Computed values

We ran DFT-PBE on the Ti-Al compound TiAl2 in Cmmm (-3.6% biaxial strain in the (001) plane, other dimensions held) and found that its lowest optical-branch frequency at the BZ center (negative for an imaginary mode) is 246.1 1/cm.
We ran DFT-PBE on rutile VO2 in P42/mnm (no spin) and found that its N(E) within ~0.4 eV of EF is 0.804 states/eV per atom and its energy difference E − EFM (reference initialized as FM) is 84.10 meV per V atom.
When hexagonal close-packed Sr is calculated with PET-OMAD-S (machine-learned potential), the Debye temperature derived from elastic moduli is 132.2 K. When Sr (phase not stated) is measured, the Debye temperature is 147 K (low temperature limit).
When Nb3MoSi8 in P2/m is calculated with PET-OMAD-S (machine-learned potential), the shear modulus (VRH average) is 113.7 GPa and the aggregate Young's modulus Y (VRH) is 278.0 GPa.
When the tantalum niobium tungsten carbide TaNbWC3 in I4mm is calculated with PET-OMat-S (machine-learned potential), the incompressibility is 309 GPa.
When a sheet of Hf2TaSe6 (+3.2% biaxial strain in its plane) is calculated with DFT-PBE, the N(E) within ~0.2 eV of EF is 0.398 states/eV per atom, the strain energy per atom is 19.13 meV/atom and the average in-plane stress (tensile positive) is 2.401 N/m.
We ran DFT-r2SCAN on CsCl-type LiCl and found that its V/N is 17.2 Å3/atom. In experiments on LiCl (Fm-3m), the volume is 17.00 Å³/atom (diffraction).
When a nanosheet of ordered W0.5Mo0.5S2 (+1% uniaxial strain in its plane, at right angles to a shortest lattice vector) is calculated with DFT-PBE, the EA is 4.07 eV.
We ran DFT-PBEsol on the strontium aluminum zirconium oxide SrAl2ZrO6 in R32 (at 16 GPa) and found that its calculated Eg is 3.64 eV.
We ran DFT-PBEsol on the lithium iron phosphide LiFeP in P4/nmm (+3% uniaxial strain along [001], other dimensions held) and found that its N(E) within ~0.2 eV of EF is 0.521 states/eV per atom, its strain energy per atom is 3.934 meV/atom and its uniaxial stress σ (positive in tension) is 3.108 GPa.
When m-HfO2 (-1.5% biaxial strain in the (100) plane) is calculated with DFT-PBEsol, the strain energy per atom is 6.421 meV/atom and the direction-averaged in-plane stress σip (positive for tension) is -6.100 GPa.
When tetragonal BaTiO3 in P4mm (+3% biaxial strain in the (100) plane) is calculated with rigid-ion Morse (force field) (remark: doubtful), the V/N is 13.2 Å3/atom. Measurements on unstrained BaTiO3 (P4mm) find a volume of 12.81 Å³/atom (298 K, diffraction).
When the iron zinc telluride FeZnTe2 in P-4m2 is calculated with MACE-MPA-0 (machine-learned potential), the formation enthalpy is -0.10 eV atom⁻¹.
We ran SevenNet-0 (machine-learned potential) on TlInZr2O6 in Amm2 and found that its lowest optical-branch frequency at the BZ center (negative for an imaginary mode) is -25.83 1/cm.
When Hf3ZrCN3 in Pmm2 (-3% biaxial strain in the (001) plane, other dimensions held) is calculated with DFT-PBEsol, the avg. NN distance rNN is 2.196 angstrom, the shortest Zr–neighbor distance in the first coordination shell is 2.195 angstrom and the largest Zr–ligand distance in the first coordination shell is 2.276 angstrom.
When AuBiNH in R3m is calculated with vdW-DF, the V/N is 18.0 Å3/atom.
We ran DFT (LDA) on the scandium indium aluminum nitride ScInAlN3 in P3m1 and found that its calculated smallest direct gap is 2.119 eV.
We ran DFT-PBEsol on Pd3Ni3GeSi2 in P-6 and found that its a-axis lattice constant is 6.150 angstrom, its c-axis lattice parameter is 3.462 angstrom, its density is 9.139 g/cm^3 and its avg. NN distance rNN is 2.368 angstrom.
When Te in C2/m is calculated with DFT (LDA), the Debye temperature derived from elastic moduli is 134.6 K. In the lab, Te (P3121) shows a Debye temperature of 153 K (low-temperature value).
We ran DFT-PBE on the Ti-Re compound TiRe in Cmmm and found that its density is 12.77 g/cm^3, its avg. NN distance rNN is 2.654 angstrom, its a-axis lattice constant is 3.102 angstrom, its cell length b is 4.557 angstrom, its c-axis lattice parameter is 4.307 angstrom and its average distance from the Re site to its 14 nearest neighbors is 2.885 angstrom.
We ran DFT-PBEsol on the tantalum tungsten nitride Ta4WN5 in P-6m2 (+1% uniaxial strain along [0001]) and found that its V/N is 10.6 Å3/atom.
When TiV2NbO8 in Cmmm (-1.2% biaxial strain in the (100) plane) is calculated with DFT-PBEsol, the magnetic moment per atom is 0.25 μ_B/atom.
We ran SevenNet-0 (machine-learned potential) on In3AlO6 in R3 (+1.5% shear strain between [11-20] and [0001]) and found that its strain energy per atom is 0.506 meV/atom and its shear stress σs is 0.899 GPa.
We ran DFT-PBEsol on anti-NiAs-type NbN (-3% biaxial strain in the (10-10) plane) (remark: without LO-TO splitting) and found that its top zone-centre optical mode is 718 1/cm.
We ran HSEsol on ordered PbHf0.5Ti0.5O3 in P4mm and found that its calculated smallest direct gap is 3.942 eV.
We ran PBE+D3(BJ) on the niobium tungsten selenide NbW3Se8 in Pmm2 (-3% uniaxial strain along [100], other dimensions held) and found that its N(E) within ~0.4 eV of EF is 0.282 states/eV per atom, its strain energy per atom is 12.02 meV/atom and its uniaxial stress σ (positive in tension) is -6.449 GPa.
We ran PET-MAD-S 1.6 (machine-learned potential) on wurtzite ZnSe in P6_3mc (-0.75% biaxial strain in the (0001) plane) and found that its strain energy per atom is 1.004 meV/atom and its direction-averaged in-plane stress σip (positive for tension) is -0.951 GPa.
We ran PBE+U on the magnesium cobalt bismuth oxide Mg2CoBiO6 in Cmcm and found that its maximum site-projected spin moment is 2.390 Bohr magnetons.
We ran PET-OMat-S (machine-learned potential) on 8H-ZnS (-1.2% biaxial strain in the (0001) plane) and found that its strain energy per atom is 2.759 meV/atom and its direction-averaged in-plane stress σip (positive for tension) is -1.834 GPa.
We ran DFT-PBE on HgAlInO2Se2 in C2 and found that its electron effective mass m* is 0.24 m_0.
When GeGa2Te4 in I-4m2 is calculated with PET-MAD-S 1.6 (machine-learned potential) (remark: without LO-TO splitting), the top zone-centre optical mode is 203 1/cm.
We ran SevenNet-0 (machine-learned potential) on the titanium oxide TiO2 in P6_222 (-4.5% biaxial strain in the (11-20) plane) and found that its V/N is 19.5 Å3/atom. In the lab, unstrained TiO2 (P42/mnm) shows a volume of 10.40 Å³/atom (diffraction).